Computed values

When Au2WS4 [P-42m] (+3% uniaxial strain along [110]) is calculated with PET-OMat-S+D3(BJ) (machine-learned potential), the volume is 24 Å^3/atom.

When T′-phase CuO₄Pr₂ is calculated with PBE, the volume is 13 Å^3/atom. In experiments on it, the volume is 13.69 Å³/atom (diffraction).

We ran PBEsol on MoO₆W [P4mm] ((001)-plane biaxial strain: -1.6%) and found that its volume is 14 Å^3/atom.

We ran CHGNet 0.3.0 (machine-learned potential) on Ni2Ge [Pnma] (-1.5% biaxial strain in the (010) plane) and found that its volume is 12 Å^3/atom.

When SnSi3C4 [Amm2] is calculated with PBE, the volume is 12 Å^3/atom.

When Cl₂V [C2/m] is calculated with PET-OMat-S+D3(BJ) (machine-learned potential) (remark: doubtful: it relaxed to a cell whose proportions differ from the given one's by over 8%), the volume is 21 Å^3/atom.

We ran PET-MAD-S 1.6 (machine-learned potential) on HfN₂Ti [C2] ((001)-plane biaxial strain: +1.2%) and found that its volume is 11 Å^3/atom.

We ran PET-MAD-S 1.6 (machine-learned potential) on ReO3-type AlF₃ and found that its volume is 12 Å^3/atom. As measured, AlF3 (R-3c) has a volume of 10.92 Å³/atom (diffraction).